DFT results

* TiSiC2 (space group P6_3mc, hexagonal), at 5 GPa: DFT-PBEsol a-axis lattice constant 3.201 Å, lattice constant c 10.14 Å, density ρ 3.690 g/cm3, average nearest-neighbor distance 1.897 Å, average distance from the Ti site to its 4 nearest neighbors 1.984 Å
* Y2HfGeO7 (space group Cm): DFT-r2SCAN calculated electronic band gap 2.85 eV
* Rb2PdC2 (space group P-3m1, trigonal), +0.75% (0001) biaxial strain: DFT-PBE (remark: without LO-TO splitting) highest phonon wavenumber at q = 0 (without LO–TO splitting) 1825 cm-1; vs observed: unstrained Rb2PdC2 (P-3m1): highest zone-centre phonon = 1842 cm⁻¹ (powder, Raman)
* InBAlN3 (space group P2_1, monoclinic), -3.6% uniaxial deformation along [010], cell otherwise fixed: DFT-PBEsol average nearest-neighbor distance 1.717 Å, shortest bond length from B to its first coordination sphere 1.568 Å, distance from B to its farthest first-shell neighbor 1.612 Å
* ordered Sn0.25Si0.25Ge0.5 (space group P6_3mc, hexagonal), +1.6% (0001) biaxial strain: GFN1-xTB (tight binding) mean atomic volume 26.3 Å³ per atom
* CoPdNi2Si8 (space group Cm, monoclinic), +0.8% (001) biaxial strain: DFT-r2SCAN a-axis lattice constant 12.88 Å, b-axis length 3.857 Å, lattice constant c 6.653 Å, density ρ 5.178 g/cm3, average nearest-neighbor distance 2.322 Å, shortest bond length from Pd to its first coordination sphere 2.434 Å
* 2H-Si0.5Ge0.5: HSE06@PBE calculated electronic band gap 0.97 eV; vs observed: Si0.5Ge0.5 (alloy, amorphous): optical gap = 1.45 eV (film, hydrogenated a-Si,Ge:H, about 50 at.% Ge, glow discharge, Tauc plot)
* ordered Sc0.4In0.2Al0.4N (space group C2/m, monoclinic): DFT-PBE conduction-band effective mass 0.46 m_0